{"formula": "ordered KNaSi0.25Ge0.75As2", "sg": "C2", "case": "under biaxial strain of -3.6% in the (001) plane", "xc": "PBE0@PBE", "computed Eg (direct) [eV]": 2.131}
{"formula": "Ga3PAs2", "sg": "Imm2", "xc": "HSE03", "computed Eg (direct) [eV]": 1.305}
{"formula": "ordered In0.25Al0.75Sb", "sg": "Pmm2", "case": "(100)-plane biaxial strain: -2.25%, cell clamped out of plane", "xc": "HSE06@PBE", "computed Eg (direct) [eV]": 1.565}
{"formula": "ordered Mg0.5Zn0.5O", "sg": "P-4m2", "case": "(001)-plane biaxial strain: +1.5%, cell clamped out of plane", "xc": "r²SCAN", "computed Eg (direct) [eV]": 2.436, "expt.": "Mg0.5Zn0.5O (alloy, P63mc): band gap 4.5 eV (film)"}
{"formula": "HgCs2F4", "sg": "I4/mmm", "case": "under biaxial strain of -1.5% in the (001) plane", "xc": "WC", "computed Eg (direct) [eV]": 3.335}
{"formula": "WSnO5", "sg": "Pm", "case": "at 15 GPa", "xc": "GGA-PBE", "remark": "doubtful: the gap is so narrow that the bands may be crossed or inverted", "computed Eg (direct) [eV]": 0.508}
{"formula": "monoclinic HfO2", "sg": "P2_1/c", "case": "under biaxial strain of -1.2% in the (001) plane", "xc": "GGA-PBEsol", "computed Eg (direct) [eV]": 4.062, "expt.": "unstrained HfO2 (monoclinic, P21/c): smallest direct gap 5.61 eV (powder, 300 K, diffuse reflectance)"}
{"formula": "CdPbSSe", "sg": "P3m1", "case": "+1% uniaxial deformation along [11-20], cell otherwise fixed", "xc": "HSE06@PBE", "computed Eg (direct) [eV]": 1.310}
{"formula": "AlIn5P6", "sg": "Pm", "xc": "HSE06@PBE", "computed Eg (direct) [eV]": 1.443}
{"formula": "ordered AlTe0.25Se0.5S0.25", "sg": "P3m1", "xc": "PBE+D3(BJ)", "computed Eg (direct) [eV]": 1.354}
{"formula": "ordered Cd0.5Zn0.5Se", "sg": "I-42d", "xc": "r²SCAN", "computed Eg (direct) [eV]": 1.362, "expt.": "Cd0.5Zn0.5Se (alloy, F-43m): band gap 2.1 eV (experimental value quoted from Adachi's 2009 compilation)"}
{"formula": "defect chalcopyrite CdGa2S4", "sg": "I-4", "case": "+1.5% uniaxial strain along [100]", "xc": "GGA-PBE", "computed Eg (direct) [eV]": 2.337, "expt.": "unstrained CdGa2S4 (I-4): smallest direct gap 3.44 eV (optical absorption)"}
{"formula": "h-BN", "sg": "P6_3/mmc", "case": "under biaxial strain of +1.5% in the (0001) plane", "xc": "GLLB-SC", "computed Eg (direct) [eV]": 6.246, "expt.": "BN (hexagonal (layered), P63/mmc): smallest direct gap 6.42 eV (film, 300 K, photocurrent excitation spectroscopy)"}
{"formula": "HfOS", "sg": "P2_13", "case": "under biaxial strain of +0.75% in the (001) plane", "xc": "PBE0@PBE", "computed Eg (direct) [eV]": 5.574}
{"formula": "ordered Mg0.8Cd0.2Te", "sg": "R3m", "xc": "r²SCAN", "computed Eg (direct) [eV]": 2.227}
{"formula": "ordered Hf0.25Ti0.75O2", "sg": "P2/m", "case": "(100)-plane biaxial strain: -1.5%, cell clamped out of plane", "xc": "PBE+U", "computed Eg (direct) [eV]": 2.479}
{"formula": "CsH2PO4", "sg": "P21/m", "case": "-3% uniaxial strain along [001]", "xc": "HSE", "computed Eg (direct) [eV]": 7.266}
{"formula": "cubic SrTiO3", "sg": "Pm-3m", "xc": "TPSS", "computed Eg (direct) [eV]": 2.262, "expt.": "smallest direct gap 3.75 eV (cubic perovskite, Γ-Γ)"}
{"formula": "ordered Hf0.5Zr0.5O2", "sg": "P2_1", "xc": "HSE", "computed Eg (direct) [eV]": 5.900}
{"formula": "InGaBN3", "sg": "Cm", "xc": "HSE06@PBE", "computed Eg (direct) [eV]": 2.421}
{"formula": "monoclinic InSe", "sg": "C2/m", "case": "under biaxial strain of +0.75% in the (010) plane", "xc": "r2SCAN+rVV10", "computed Eg (direct) [eV]": 1.425, "expt.": "unstrained InSe (layered): smallest direct gap 1.42 eV (optical)"}
{"formula": "ordered Sc0.5Al0.5N", "sg": "Cm", "case": "+3% uniaxial strain parallel to [001]", "xc": "GGA-PBEsol", "computed Eg (direct) [eV]": 3.059}
{"formula": "defect chalcopyrite Ga2ZnSe4", "sg": "I-4", "xc": "HSE06@PBE", "computed Eg (direct) [eV]": 2.207, "expt.": "band gap 2.2 eV (defect chalcopyrite, 298 K, approximate)"}
{"formula": "Cs4SeS4", "sg": "P-43m", "case": "+1.5% biaxial strain in the (111) plane", "xc": "AM05", "computed Eg (direct) [eV]": 1.596}